- TaSi₃C₂Ge₂ (space group #6), +0.8% uniaxial strain along [100]: DFT-PBE atomic volume 14.7 Å³ per atom
- CdHgPCl (space group #25), -1.2% biaxial strain in the (010) plane: r²SCAN+rVV10 conduction-band effective mass 0.19 m₀
- intermetallic Sr₂Pd₅Cd₅ (space group #187), +1.2% biaxial strain in the (0001) plane: PET-OMAD-S (machine-learned potential) elastic strain energy 2.227 meV per atom, mean in-plane stress σ_∥ (positive = tensile) 1.399 GPa
- tin dioxide (space group #137): BLYP softest optical mode frequency at q = 0 (negative if unstable) 97.55 cm⁻¹
- ordered Sn₀.₂Si₀.₃Ge₀.₅ (space group #44), +2% biaxial strain in the (001) plane, other dimensions held: DFT-PBE mean nearest-neighbour distance 2.496 Å, minimum first-shell distance around Ge 2.446 Å, longest Ge bond length in the first coordination shell 2.713 Å
- Cu₃TeS₃Cl (space group #160), -1.6% biaxial strain in the (0001) plane: SevenNet-0 (machine-learned potential) (remark: without LO-TO splitting) maximum zone-center phonon frequency (no LO-TO splitting) 325 cm⁻¹ [experiment: unstrained Cu3TeS3Cl (R3m): highest zone-centre phonon = 359 cm⁻¹ (powder, Raman)]
- ordered Ge₂.₅Si₀.₅N₄ (space group #82): HSE06@PBE computed E_g (direct) 3.641 eV
- AlB5As6 (space group P-62m): PBE+D3(BJ) atomic volume 18.5 Å³ per atom